GdPt2Si2 (P4/nmm, No. 129) by PBEsol → cell length a 4.171 Å, length of lattice vector c 9.792 Å, volumetric mass density 11.77 g/cm3, average nearest-neighbor distance ⟨dNN⟩ 2.562 Å, shortest nearest-neighbor distance 2.378 Å; vs observed: a = 4.183, c = 9.813 Å (diffraction)
MnP2Ti6 (P31m, No. 157), substitutional vanadium impurity at the titanium site (12-fold site), substitution level 1/18 by r2SCAN → cell length a 6.787 Å, length of lattice vector c 3.298 Å, average distance from the dopant site to its 12 nearest neighbors 2.746 Å, relative change in mean atomic volume -0.786 %
GaSiTi6 (P-6m2, No. 187), substitutional germanium impurity at the silicon site (Ge_Si), substitution level 1/6 by r2SCAN → cell length a 5.661 Å, length of lattice vector c 4.566 Å, average distance from the dopant site to its 12 nearest neighbors 2.824 Å, relative change in mean atomic volume 0.278 %
SiTe, 2D form by r2SCAN → cell length a 3.834 Å, unit cell dimension b 4.091 Å, out-of-plane distance between the outermost atoms 4.427 Å
GaIn5Se6 (P3m1, No. 156) by r2SCAN+D3(BJ) → cell length a 3.976 Å, length of lattice vector c 25.14 Å
CoFe2Ni9 (P4/mmm, No. 123) by r2SCAN → cell length a 3.493 Å, length of lattice vector c 10.59 Å
Cd7S3Se2Te2 (Imm2), As substituting for Te, 1 in 4 by r2SCAN → cell length a 4.206 Å, unit cell dimension b 30.40 Å, length of lattice vector c 6.218 Å, average distance from the dopant site to its 4 nearest neighbors 2.601 Å, relative change in mean atomic volume -1.805 %
C5NbTa3Ti (Cm, No. 8) by r2SCAN → cell length a 10.42 Å, unit cell dimension b 3.139 Å, length of lattice vector c 7.703 Å
Cu2FeInSe4 (I-42m, No. 121), substitutional silver impurity at the copper site (Ag_Cu), substitution level 1/8 by r2SCAN → cell length a 5.734 Å, length of lattice vector c 11.31 Å, average distance from the dopant site to its 4 nearest neighbors 2.602 Å, relative change in mean atomic volume 1.607 %
PbSSeSn (R3m, No. 160) by PBEsol → cell length a 4.188 Å, length of lattice vector c 41.06 Å
Ti3Mo5 (Im-3m) by r2SCAN → cell length a 6.302 Å, volumetric mass density 8.271 g/cm3, average nearest-neighbor distance ⟨dNN⟩ 2.729 Å, average distance between Ti and its 8 nearest neighbours 2.729 Å
Mg4La2PtCu (Amm2), Mn substituting for Cu, 1 in 4 by r2SCAN → cell length a 8.293 Å, unit cell dimension b 4.339 Å, length of lattice vector c 10.40 Å, average distance from the dopant site to its 9 nearest neighbors 2.859 Å, relative change in mean atomic volume -0.176 %